{"compound": "Cu₂O", "space_group": "Pn3̄m", "system": "(111) facet, 7.3 Å film", "experimental value": "ionisation energy 5.78 eV ((111) face, 90 K, 6 eV laser photoemission)", "method": "PBEsol+U", "E_vac − E_VBM [eV]": 5.35}
{"compound": "In₄Te₂SeS", "space_group": "P3m1", "system": "neutral In vacancy (site 1 of 4), 32-atom cell", "method": "LDA", "remark": "doubtful", "net spin magnetisation per cell [μ_B]": 0.424, "largest on-site spin moment [μ_B]": 0.041}
{"compound": "InGaAlSb₃", "space_group": "P3m1", "system": "(112̄0) facet, 8.9 Å film", "method": "revTPSS", "E_vac − E_VBM [eV]": 4.70}
{"compound": "rock-salt NiO", "system": "(001) facet, 4.1 Å film", "method": "LDA+U", "remark": "not the ground state", "E_surf [J/m²]": 1.18}
{"compound": "ScCu₂N₂I", "space_group": "P6̄m2", "system": "neutral Sc vacancy, 24-atom cell", "method": "r²SCAN", "average outward breathing displacement of the defect's nearest neighbours [Å]": 0.171, "largest displacement magnitude among host-lattice atoms [Å]": 0.596}
{"compound": "rock-salt TiN", "system": "neutral N self-interstitial, 32-atom cell, Ti-rich", "method": "PBEsol", "formation energy [eV]": 8.64}
{"compound": "orthorhombic NaO4Cl", "space_group": "Cmcm", "system": "neutral Cl vacancy, 36-atom cell", "method": "PBE0@PBE", "calculated widest band gap in the vicinity of the Fermi level [eV]": 2.252, "calculated E_gap (HOMO-LUMO) [eV]": 2.123, "net spin magnetisation per cell [μ_B]": 3, "largest on-site spin moment [μ_B]": 0.503}
{"compound": "In2S3", "space_group": "R-3c", "system": "(0001) surface, 8.8 Å film", "method": "PBE", "conduction band minimum below the vacuum level [eV]": 4.95}
{"compound": "scheelite-type BaWO4", "space_group": "I41/a", "experimental value": "a = 5.64, c = 12.689 Å (tetragonal), density 6.35 g/cm³ (tetragonal)", "method": "PBE", "a-axis length [Å]": 5.714, "c lattice constant [Å]": 12.93, "mass density [g/cc]": 6.058, "average nearest-neighbor distance [Å]": 1.969, "average distance d_avg from W to the 4 nearest atoms [Å]": 1.805}
{"compound": "NbWSi4", "space_group": "C2/m", "system": "(100) surface, 8.0 Å film", "method": "PBEsol", "work function Φ [eV]": 4.29}
{"compound": "NbP", "space_group": "I4₁md", "system": "Ta-for-Nb substitution, 1 in 18", "method": "LDA", "remark": "doubtful: it includes the strain energy of another functional's geometry", "substitution energy E_sub [eV]": 0.11}
{"compound": "2H-MoSe₂", "system": "neutral Mo self-interstitial, 24-atom cell", "method": "rev-vdW-DF2", "largest displacement magnitude among host-lattice atoms [Å]": 1.042}
{"compound": "ZrPtSe2Te2", "space_group": "Pm", "method": "PBE+D3(BJ)", "DOS near EF (about ±0.2 eV) [states/eV per atom]": 0.154}
{"compound": "ScSbSeTe₂", "system": "neutral Te antisite on the Sb site in a sheet, 35-atom cell", "method": "PBEsol", "net spin magnetisation per cell [μ_B]": 1, "largest on-site spin moment [μ_B]": 0.189}
{"compound": "WSe2", "system": "Bi substituting for W in a sheet, 1 in 12", "method": "LDA", "substitution energy E_sub [eV]": 4.82}
{"compound": "zinc-blende SiC", "system": "(110) facet, 7.7 Å film, hydrogen-capped", "method": "HSE06@PBE", "conduction band minimum below the vacuum level [eV]": 2.67}
{"compound": "Al2TeSe", "system": "Cl substituting for Se in a sheet, 1 in 9", "method": "MACE-MPA-0+D3(BJ) (machine-learned potential)", "substitution energy E_sub [eV]": -0.09}
{"compound": "WGeSi", "space_group": "Cmcm", "system": "(010) facet, 16.1 Å film", "method": "PBEsol", "DOS near EF (about ±0.2 eV) [states/eV per atom]": 0.507}
{"compound": "InTe", "space_group": "P63/mmc", "system": "Pb substituting for In, under -1.2% of biaxial strain in the (0001) plane, 1 in 16", "method": "PBE0", "remark": "doubtful: the step to a band edge, which was taken from another method's bands, may not hold here", "calculated E_gap (HOMO-LUMO) [eV]": 0.000}
{"compound": "RuB₂", "space_group": "Pmmn", "system": "neutral H interstitial defect, 24-atom cell", "method": "PBEsol", "DOS near EF (about ±0.4 eV) [states/eV per atom]": 0.294}
{"compound": "YS", "system": "(001) film, about 11 Å thick, with La for the outermost Y", "method": "LDA", "work function Φ [eV]": 2.34}
{"compound": "HfWCN", "space_group": "P3m1", "method": "SCAN", "DOS near EF (about ±0.4 eV) [states/eV per atom]": 0.358}
{"compound": "TiSnS₂Se₂", "space_group": "C2/m", "system": "sheet, 2 layers", "method": "r²SCAN", "DOS near EF (about ±0.2 eV) [states/eV per atom]": 0.189}
{"compound": "Pb₂SnSeTe₂", "space_group": "Imm2", "system": "(100) facet, 4.4 Å film", "method": "r²SCAN", "conduction band minimum below the vacuum level [eV]": 3.48}